Computed values

matlockite (PbFCl) by DFT-PBEsol → mean atomic volume 19.8 Å³/atom; vs measured: volume 20.31 Å³/atom (diffraction)
CsCl-type CuZr, +0.75% (001) biaxial strain by EAM (force field) → mean atomic volume 16.3 Å³/atom
HfWO4 (Pmn21) by CHGNet 0.3.0 (machine-learned potential) (remark: doubtful: it relaxed to a cell whose proportions differ from the given one's by over 8%) → frequency of the lowest Γ-point optical mode (negative values denote imaginary frequencies) -253.9 cm-1
AlAuSbCl (R3m), under 1.5 GPa by vdW-DF → calculated energy band gap 0.00 eV
GaAg2 (P-62m), -0.5% (0001) biaxial strain by DFT-PBE → lattice parameter along the a axis 7.766 Å, lattice constant c 2.959 Å, ρ_calc 9.200 g cm⁻³, mean distance to the closest neighbouring atom 2.751 Å, shortest Ga–neighbor distance in the first coordination shell 2.707 Å, distance from gallium to the furthest atom in its first coordination sphere 2.959 Å
HfSi2N4 (Cc), under 6 GPa by GFN1-xTB (tight binding) → mean atomic volume 10.9 Å³/atom
Hg2CrO4 (C2/c), on the lattice of Hg2MoO4 by DFT-PBEsol → calculated energy band gap 0.47 eV
TlCoCr2 (Fm-3m) by optB86b-vdW → DOS within ~0.2 eV of E_F 1.556 states/eV per atom, Fermi-surface average of v_F 1.814 10⁵ m/s, spin polarization near E_F 51.50 %, largest local magnetic moment (spin contribution) 2.788 μ_B
monoclinic NaOH (P21/m), +0.75% (010) biaxial strain by DFT-PBEsol → lattice parameter along the a axis 3.432 Å, b-axis length 3.363 Å, lattice constant c 5.697 Å, ρ_calc 2.111 g cm⁻³, mean distance to the closest neighbouring atom 1.421 Å, shortest H–neighbor distance in the first coordination shell 0.978 Å; vs measured: unstrained NaOH (Cmcm): density 2.03 g/cm³
Ru3OsAs8 (C2/m) by PET-OMat-S (machine-learned potential) → bulk modulus B_0 156 GPa
GdYO2 (R3m), +2% biaxial strain in the (0001) plane, other dimensions held by DFT-PBE → Fermi-surface average of v_F 1.583 10⁵ m/s, largest local magnetic moment (spin contribution) 6.894 μ_B, strain energy E_s 8.709 meV per atom, mean biaxial stress (tension positive) 4.225 GPa
D022 Ga3Nb by DFT (LDA) → DOS within ~0.2 eV of E_F 0.158 states/eV per atom, Fermi-surface average of v_F 3.568 10⁵ m/s
BiSnSbS4, 2D sheet by DFT (LDA) → calculated energy band gap 0.59 eV
SnO2 (P63mc) by HSEsol → calculated minimum vertical band gap 3.038 eV; vs measured: SnO2 (P42/mnm): band gap 3.6 eV (bulk)
alpha-Fe2O3 (R-3c), +4.5% biaxial strain in the (0001) plane, other dimensions held by rigid-ion Morse (force field) → strain energy E_s 59.71 meV per atom, mean biaxial stress (tension positive) 20.40 GPa
SnHfS4 (I-4) by MACE-MPA-0 (machine-learned potential) (remark: without LO-TO splitting) → top zone-centre optical mode 378 cm-1
ordered Sn0.25Si0.25Ge0.5 (P3m1), +2% (0001) biaxial strain by DFT-PBE → mean atomic volume 26.7 Å³/atom
O3-RhNaO2 (R-3m), +3% (0001) biaxial strain by DFT-PBEsol → calculated energy band gap 0.95 eV; vs measured: unstrained RhNaO2 (R-3m): band gap 1.8 eV (298 K, UV-vis diffuse reflectance)
BiInS2 (P3m1) by DFT (r2SCAN) → calculated energy band gap 1.15 eV
HgPb2Se3 (P-3m1) by optB86b-vdW → DOS within ~0.4 eV of E_F 0.601 states/eV per atom
Ti2ZrBa3O9 (P4mm) by PBE0 → calculated energy band gap 3.97 eV
Al3GaN4 (Pm-3m) by DFT-PBEsol → mean atomic volume 8.6 Å³/atom
ordered Ge0.5Si2.5N4 (Pm), -2.25% (100) biaxial strain, out-of-plane dimension fixed by HSE06@PBE → calculated minimum vertical band gap 6.240 eV
GaAlBN3 (P3m1) by PET-OMat-S (machine-learned potential) → bulk modulus B_0 213 GPa